- CoNi₃ in P6₃/mmc, hexagonal, -2.4% biaxial strain in the (0001) plane: PBEsol DOS within ~0.2 eV of E_F 1.427 states/eV per atom, spin polarization near E_F -79.16 %, maximum spin magnetic moment on a single atom 1.703 μ_B, energy relative to the unstrained structure 19.02 meV atom⁻¹, average in-plane normal stress (+ tensile, − compressive) -13.08 GPa [lab value: unstrained CoNi3 (alloy, Fm-3m): ordered moment = 1.9 μB (for Co, neutron diffuse scattering)]